Computed values

| Compound | Space group | Case | Method | Remark | Result | lab value |
|---|---|---|---|---|---|---|
| hexagonal cadmium telluride | - | tellurium-site bismuth (Bi<sub>Te</sub>), under -3% of biaxial strain in the (0001) plane, 5.56% Bi | GGA-PBE | - | unit-cell parameter a 4.535 Å; unit cell dimension c 7.882 Å; average of the 4 shortest interatomic distances from the doping site 2.853 Å; per-atom volume change ΔV/V<sub>0</sub> 0.559 % | - |
| In<sub>2</sub>GaP<sub>3</sub> | Imm2 | - | PBE+D3 | - | calculated maximum gap around the Fermi energy 0.803 eV; calculated highest occupied to lowest unoccupied eigenvalue gap 0.803 eV | - |
| Hf<sub>2</sub>S<sub>2</sub>SeTe | P3m1 | hafnium-site yttrium (Y<sub>Hf</sub>) (6-fold site), 1 in 8 | optB88-vdW | doubtful: it includes the strain energy of another functional's geometry | substitutional energy -0.37 eV | - |
| In<sub>3</sub>GaTe<sub>2</sub>Se<sub>2</sub> | Cm | nanosheet, 1 layer | PET-OMat-S+D3(BJ) (machine-learned potential) | - | cleaving energy 0.29 J/m² | - |
| K<sub>4</sub>Se<sub>3</sub>S<sub>3</sub> | P1 | - | PET-MAD-S 1.6 (machine-learned potential) | - | cell volume per atom 29.7 A^3/atom | - |
| Mn<sub>3</sub>FeCo<sub>4</sub>B<sub>4</sub> | Amm2 | - | PET-OMat-S (machine-learned potential) | - | compression modulus 207 GPa | - |
| AlGa<sub>3</sub>P<sub>4</sub> | P-43m | - | GGA-PBEsol | - | cell volume per atom 20.2 A^3/atom | - |
| ZrTiSi<sub>2</sub> | Pmn2<sub>1</sub> | (100) surface, 5.6 Å film | GGA-PBE | - | surface energy γ 1.81 J/m² | - |
| Ti<sub>3</sub>NbCN<sub>3</sub> | Cm | - | GGA-PBEsol | without LO-TO splitting | highest optical phonon frequency at Γ 686 cm^-1 | - |
| SnPtSe<sub>4</sub> | P2/m | selenium-site antimony (Sb<sub>Se</sub>) (next to 1 Pt and 2 Sn), 1 in 16 | PET-OMat-S (machine-learned potential) | doubtful: it includes the strain energy of another functional's geometry | substitutional energy 0.99 eV | - |
| Mg2Cd3Te5 | R3m | (11-20) surface, 9.2 Å film | GGA-PBEsol | - | valence band maximum below the vacuum level 5.52 eV | - |
| TaRe | Cmmm | neutral rhenium antisite on the tantalum site (Re<sub>Ta</sub>), 32-atom cell, Re-rich | GGA-PBE | doubtful: it includes the strain energy of another functional's geometry | formation energy E<sub>f</sub> 0.12 eV | - |
| Na<sub>3</sub>AgF<sub>4</sub> | Pm-3m | - | PET-MAD-S 1.6 (machine-learned potential) | - | compression modulus 55 GPa | - |
| SnHfO<sub>4</sub> | Cmmm | neutral tin-site vacancy (V<sub>Sn</sub>), 24-atom cell | GGA-PBEsol | - | total magnetization of the cell 3.998 μ_B; largest single-site spin moment (m<sub>max</sub>) 0.635 μ_B | - |
| ZrTiO4 | Pmma | (100) surface, 9.7 Å film | GGA-PBE | - | calculated E<sub>g</sub> (direct) 2.675 eV | bulk ZrTiO4 (alloy, Pbcn): band gap = 3.65 eV (diffuse reflectance at room temperature) |
| LaSbTe | P4/nmm | neutral La vacancy, 24-atom cell | GGA-PBEsol | doubtful | mean density of states in a window of roughly ±0.4 eV centred on E<sub>F</sub> 0.481 states/eV per atom | - |
| ZnCd<sub>3</sub>O<sub>4</sub> | P-43m | zinc-site indium (In<sub>Zn</sub>), 1 in 4 | r2SCAN+D4 | doubtful: it includes the strain energy of another functional's geometry | substitutional energy -0.47 eV | - |
| chromium oxybromide (CrOBr) | - | nanosheet | HSEsol | - | calculated VBM–CBM gap 2.90 eV | - |
| Li<sub>4</sub>CdP<sub>2</sub> | R-3m | (11-20) surface, 8.7 Å film | PBE+D3(BJ) | - | electron affinity (EA) 3.18 eV | - |
| β-silicon nitride | - | (0001) surface, 5.8 Å film | GGA-PBE | - | valence band maximum below the vacuum level 6.17 eV | - |
| Rb<sub>2</sub>Sn<sub>2</sub>O<sub>3</sub> | R-3m | - | SCAN | - | calculated VBM–CBM gap 1.31 eV | - |
| Mo<sub>4</sub>Se<sub>5</sub>S<sub>3</sub> | Cm | nanosheet, 1 layer | DFT-LDA | doubtful | electron affinity (EA) 4.18 eV | - |
| Ga<sub>2</sub>TeSe | - | nanosheet | GGA-PBEsol | doubtful | electron affinity (EA) 3.84 eV | - |
| AlVC<sub>2</sub> | P6<sub>3</sub>mc | - | PET-OMat-S (machine-learned potential) | - | G<sub>VRH</sub> 60.90 GPa; E<sub>VRH</sub> 161.7 GPa; elastic stiffness c11 274.0 GPa; elastic stiffness c12 159.8 GPa; elastic stiffness c13 108.7 GPa; elastic stiffness c33 173.5 GPa | - |
| ZnSiSe3 | R3c | (11-20) surface, 9.7 Å film | GGA-PBE | doubtful: the cells may differ in a second way, such as a distortion that only some of them made, so their differences needn't come from the stated change | calculated E<sub>g</sub> (direct) 1.623 eV | - |
| B1 potassium chloride | - | (001) surface, 9.4 Å film | PBE0@PBE | - | electron affinity (EA) 0.66 eV | KCl (Fm-3m): electron affinity = 0.4 eV |
| TiSnTe4 | Imma | (110) surface, 11.4 Å film | PBE+rVV10L | - | vacuum work function 4.77 eV | - |
| Na2MgSiO4 | Pc | neutral Na vacancy (site 2 of 2), 32-atom cell | GGA-PBE | - | average nearest-neighbor outward relaxation at the defect site 0.126 Å; maximum host-atom displacement 0.234 Å | - |
| LiSbSe<sub>2</sub> | P4/nmm | - | PBE+D3(BJ) | - | wavenumber of the lowest-lying optical phonon at the Brillouin zone centre (negative if imaginary) 10.02 cm^-1 | - |
| gallium arsenide (GaAs) | - | slab cut parallel to the (10-10) plane, about 10 Å thick, with N for the outermost As | HSE06@PBE | - | valence band maximum below the vacuum level 5.18 eV | - |
| HfNbCN | R3m | neutral O interstitial, 28-atom cell, from the pure elements | GGA-PBEsol | - | formation energy E<sub>f</sub> 0.35 eV | - |
| TaWMo | Fmm2 | (010) surface, 9.2 Å film | GGA-PBE | - | avg. NN distance r<sub>NN</sub> 2.732 Å; slab thickness d between the centres of the outermost atoms 6.975 Å; separation of the closest pair of atoms 2.701 Å | - |